{"formula": "tetragonal ordered MgS0.2Se0.8", "sg": "I4/mmm, No. 139", "xc": "LDA (VWN)", "theoretical minimum vertical band gap [eV]": 1.961}
{"formula": "gamma-N4Si3", "sg": "Fd-3m, No. 227", "case": "+3% uniaxial deformation along [111]", "xc": "LAK", "average volume per atom [Å^3/atom]": 8.5, "experimental value": "unstrained N4Si3 (P63/m): volume 10.42 Å³/atom (diffraction)"}
{"formula": "tetragonal Li2Sc3Zn", "sg": "P4/mmm, No. 123", "xc": "PBEsol", "density of electronic states g(E) within roughly 0.2 eV on either side of the Fermi level [states/eV per atom]": 1.269, "G_Hill [GPa]": 24.73, "E_VRH [GPa]": 62.98, "stiffness matrix element C11 [GPa]": 70.29, "stiffness matrix element C12 [GPa]": 41.97, "stiffness matrix element C13 [GPa]": 35.45}
{"formula": "Ni2CuIn", "sg": "P4/mmm", "case": "on the lattice of Pd2CuIn", "xc": "revTPSS", "density of electronic states g(E) within roughly 0.2 eV on either side of the Fermi level [states/eV per atom]": 0.454, "mean carrier speed at the Fermi energy [10⁵ m/s]": 3.683, "maximum local spin moment [Bohr magnetons]": 0.000}
{"formula": "rhombohedral BaGeTe2", "sg": "R-3m, No. 166", "xc": "PET-MAD-S 1.6 (machine-learned potential)", "heat of formation [eV atom⁻¹]": -0.98}
{"formula": "orthorhombic perovskite O3SrZr", "sg": "Pnma, No. 62", "case": "+2% (001) biaxial strain, out-of-plane dimension fixed", "xc": "PBEsol", "static k value": 51.5, "experimental value": "unstrained O3SrZr (perovskite, Pnma): static permittivity 30 (ceramic)"}
{"formula": "tetragonal ordered Ga0.6Al0.4Sb", "sg": "I-4m2, No. 119", "xc": "r2SCAN", "ρ [g/cm³]": 4.975, "mean NN distance [Å]": 2.662, "a-axis length [Å]": 4.355, "unit-cell parameter c [Å]": 30.69, "average of the 4 shortest interatomic distances from the Sb site [Å]": 2.664}
{"formula": "Ga6AlAsSb6", "sg": "Imm2", "case": "+0.5% uniaxial strain along [100]", "xc": "HSE06", "lowest optical phonon frequency at Γ (imaginary shown as negative) [cm-1]": 41.73}